Simulation summary

Within hybrid DFT (HSE06), orthorhombic Ba$_3$PbS$_4$ in Pmmm is found to have a calculated band-gap energy of 2.81 eV. monoclinic TeCl in C2/m was studied in hybrid DFT (HSE06), where its calculated band-gap energy equals 1.54 eV. Within an optimally tuned hybrid with spin-orbit coupling, trigonal Rb$_3$LiBe$_2$F$_8$ in P-3m1 is found to have a calculated band-gap energy of 12.89 eV. cubic Cs$_6$MgSi$_8$ in Pa-3 was studied in hybrid DFT (HSE06), where its calculated band-gap energy equals 2.31 eV. Within r2SCAN+rVV10, orthorhombic phosphorus trichloride in Pnma is found to have a calculated band-gap energy of 4.09 eV. monoclinic strontium molybdate(IV) in P2$_1$/m was studied in r2SCAN+U+rVV10, where its calculated band-gap energy equals 1.02 eV. Within hybrid DFT (HSE06), cubic CsGaBr$_3$ in Fm-3m is found to have a calculated band-gap energy of 1.15 eV. rhombohedral Bi$_2$SeS$_2$ in R3m was studied in hybrid DFT (HSE06), where its calculated band-gap energy equals 1.13 eV. Within r2SCAN+U, orthorhombic RbTiI$_3$ in Pnma is found to have a calculated band-gap energy of 1.88 eV. Within HSE06+D3, monoclinic ordered SnSe$_{0.75}$S$_{0.25}$ in Pm is found to have a calculated band-gap energy of 0.82 eV. Measurements on SnSe0.75S0.25 (alloy, Pnma) find a band gap of 0.99 eV (77 K). Within hybrid DFT (HSE06), TlSrPbTaO6 in R3 is found to have a calculated band-gap energy of 1.50 eV. monoclinic K$_3$BSe$_3$ in P2$_1$/m was studied in r2SCAN+rVV10, where its calculated band-gap energy equals 2.51 eV. monoclinic AlRe$_2$O$_6$ in P2$_1$/c was studied in DFT (r2SCAN), where its calculated band-gap energy equals 0.00 eV. monoclinic ordered Sc$_2$I$_{1.5}$Cl$_{1.5}$ in Cm was studied in hybrid DFT (HSE06), where its calculated band-gap energy equals 0.87 eV. monoclinic TlZnVO$_4$ in Cc was studied in DFT (r2SCAN), where its calculated band-gap energy equals 3.38 eV. Within hybrid DFT (HSE06), cubic CsNa$_2$Sb in Fm-3m is found to have a calculated band-gap energy of 1.27 eV. Within r2SCAN+U, triclinic manganese tetrafluoride in P-1 is found to have a calculated band-gap energy of 1.66 eV. Within DFT (PBEsol), orthorhombic NaLiMnO$_2$ in I2$_1$2$_1$2$_1$ is found to have a calculated band-gap energy of 0.65 eV. Fe3Ga3O6(BO3)2 in P21/m was studied in DFT (r2SCAN), where its calculated band-gap energy equals 1.77 eV. nadorite (PbSbO$_2$Cl) was studied in DFT (PBE), where its calculated band-gap energy equals 1.98 eV. orthorhombic Na$_2$PdSb$_2$ in Cmcm was studied in HSEsol, where its calculated band-gap energy equals 0.79 eV. Within hybrid DFT (HSE06), monoclinic CuZnGaSe$_3$ in Cc is found to have a calculated band-gap energy of 1.28 eV. tetragonal RbCeSe$_4$ in P4/nbm was studied in DFT (r2SCAN), where its calculated band-gap energy equals 0.61 eV. orthorhombic K$_2$AgVS$_4$ in Fddd was studied in hybrid DFT (HSE06), where its calculated band-gap energy equals 1.89 eV.